Within DFT (r2SCAN), the (01-15) surface of TaNbO3F3 in R3m is found to have a surface energy of 0.84 J/m².
ScTi$_2$W$_2$MoC$_6$ in #160 (spin-orbit: if heavy) was studied in Eliashberg theory (on r2SCAN's linear response, with PBEsol's spin-orbit correction), where its isotropic Migdal–Eliashberg critical temperature equals 4.1 K, its T$_c$ (anisotropic Eliashberg, r2SCAN, any SOC correction included) equals 4.6 K, its electron-phonon coupling strength equals 0.61, its logarithmic average phonon frequency ω$_{log}$ in r2SCAN, including any spin-orbit correction equals 25.4 meV, its r2SCAN electronic specific heat coefficient γ, including any spin-orbit correction equals 9.58 mJ/(mol K²) and its London magnetic penetration depth of the defect-free crystal (r2SCAN plus any SOC correction) equals 101 nm.
Within DFT (r2SCAN), Ge3P4 in P-43m is found to have a high-frequency dielectric constant ε$_∞$ (r2SCAN) of 14.06.
LiFeF$_4$ in #14 was studied in HSE06, on the structure from r2SCAN+U, where its electronic dielectric constant equals 2.38.
Within r2SCANh, Li$_3$La$_6$ZnIn$_3$Se$_{16}$ in #161 is found to have a magnetic moment per atom of 0.00 μ_B/atom.
Within DFT (r2SCAN), AlTi$_2$O$_4$ in #227 is found to have a median-to-maximum ratio of the plasma frequencies along the three principal axes of 1, a solar-weighted absorptance of a planar surface of 52 %, a visible light transmission (VLT) at 10 nm film thickness of 79 %, a −ε′/ε″ (633 nm) of 1.01, a R at 633 nm of 55 % and an avg. imaginary dielectric constant from band-to-band transitions (800–2500 nm) of 22.0.
FeSb$_2$ in #58 was studied in DFT (r2SCAN), where its atomic volume equals 21.1 Å3/atom. When it is measured, the volume is 20.32 Å³/atom (diffraction).
Within r2SCAN+U, Ni5O8 in P2/m is found to have a formation energy from the elements of -0.87 eV/atom.
Within Boltzmann equation in r2SCAN, Be$_2$GeSiN$_4$ in #121 (temperature: 300, grain: 20) is found to have a direction-averaged lattice contribution to the thermal conductivity at room temperature from Boltzmann transport theory at the r2SCAN level of 101.68 W/m·K, a lattice thermal conductivity along the least conductive direction at room temperature (BTE, r2SCAN) of 82.90 W/m·K, a κ$_L$ anisotropy (max/min) at room temperature from the r²SCAN phonon BTE of 1.34, a mean fractional phonon linewidth at room temperature from r²SCAN Boltzmann transport calculations of 0.19 %, an off-diagonal share of the lattice thermal conductivity at room temperature from r2SCAN Boltzmann transport of 0.14 % and a r2SCAN orientationally averaged lattice thermal conductivity κ$_{lat}$ for 20 nm grains at room temperature of 15.7 W/m·K.
The (10-17) surface of Na2InHf2O2N3 in R-3m was studied in DFT (r2SCAN), where its surface energy equals 1.38 J/m².
La$_3$ThSi$_8$ in #21 was studied in DFT (r2SCAN), where its crystallographic density D$_x$ equals 5.64 g/cm3, its signed distance to the hull of all other phases (positive above) equals 14 meV atom⁻¹, its E$_{coh}$ equals 5.26 eV/atom and its total density of states (TDOS) at E$_F$ equals 0.50 per eV per atom.
The (0001) surface plane of trigonal Mg$_3$Sb$_2$ was studied in DFT (r2SCAN), where its surface energy equals 0.41 J/m².
Within G0W0 from r2SCAN, LiSn$_4$ in #187 is found to have a hot-electron lifetime at 2 eV (G0W0) of 10.5 fs, an inelastic mean free path (IMFP) of 2 eV electrons from G₀W₀ of 14.8 nm, an inelastic mean free path (IMFP) of 5 eV electrons from G₀W₀ of 2.7 nm, a hot-hole lifetime at 2 eV (G0W0) of 6.9 fs and a G0W0 hole inelastic mean free path at 2 eV of 6.4 nm.
La$_2$SnS$_5$ in #55 was studied in r2SCAN+rVV10, where its atomic volume equals 22.5 Å3/atom.
Zn$_3$CoS$_4$ in #215 (temperature: 300) was studied in hybrid DFT (HSE06) (remark: without scattering by spins), where its phonon thermal conductivity in the direction of highest conductivity at room temperature from HSE06 Boltzmann transport calculations equals 36.59 W/m·K, its average isotopically pure lattice thermal conductivity at room temperature (BTE, HSE06) equals 40.23 W/m·K, its κ$_{ph}$(300 K) along a from HSE06 Boltzmann transport calculations equals 36.59 W/m·K, its κ$_{lat}$ along the b axis at room temperature from the phonon Boltzmann equation in HSE06 equals 36.59 W/m·K and its lattice part of the thermal conductivity parallel to c at room temperature (Boltzmann transport theory, HSE06 hybrid DFT) equals 36.59 W/m·K.
delta-Ga$_2$O$_3$ (temperature: 300, bands: hse06, carriers: electrons, doping: 19) was studied in derived from HSE06 and from r2SCAN's bands fitted to HSE06's (with spin-orbit coupling), where its calculated band-gap energy (incl. SOC) equals 4.32 eV. Measurements on Ga2O3 (C2/m) find a band gap of 4.8 eV (approximate).
MoRuB$_4$ in #51 was studied in DFT (r2SCAN), where its magnetic moment per atom equals 0.00 μ_B/atom.
Ca$_2$TiSnO$_6$ in #146 (temperature: 300) was studied in Boltzmann equation in PET-MAD, on a structure that the potential relaxed and DFT didn't, where its average lattice thermal conductivity at room temperature from the Boltzmann transport equation with a machine-learned potential equals 7.75 W/m·K, its lattice thermal conductivity (LTC) along the highest-LTC direction, MLFF-based BTE, 300 K equals 8.15 W/m·K, its LTC in the most thermally resistive direction at room temperature from the phonon Boltzmann equation with MLIP force constants equals 6.95 W/m·K, its MLIP-based Boltzmann-transport lattice thermal conductivity anisotropy (highest/lowest direction) at room temperature equals 1.17, its MLIP-BTE average κ$_{lat}$ at room temperature with no isotope scattering equals 7.82 W/m·K and its average fractional linewidth Γ/ω at room temperature from the phonon BTE with an ML potential equals 2.03 %.
Within HSE06 with spin-orbit coupling where it matters, averaged at 300 K, over all directions, NaCa$_2$SbO in #123 is found to have an average hole effective mass (HSE06) of 0.26 m_e.
MnFe$_2$TiO$_6$ in #33 was studied in r2SCAN+U, where its magnetic moment per atom equals 0.00 μ_B/atom.
Within DFT (r2SCAN), the (110) surface plane of Fe$_3$Pt in #71 is found to have a work function of 4.45 eV.
Within DFT (r2SCAN), Ag$_4$ZnP$_{12}$ in #14 is found to have a magnetic moment per atom of 0.00 μ_B/atom.
Within PBEsol+U, Ca$_{10}$Cr$_4$O$_{17}$(PO$_4$)$_2$ in #1 is found to have an ε(0) of 15.2.
CaPt$_3$O$_6$ in #71 was studied in hybrid DFT (HSE06), where its calculated E$_{gap}$ equals 0.58 eV.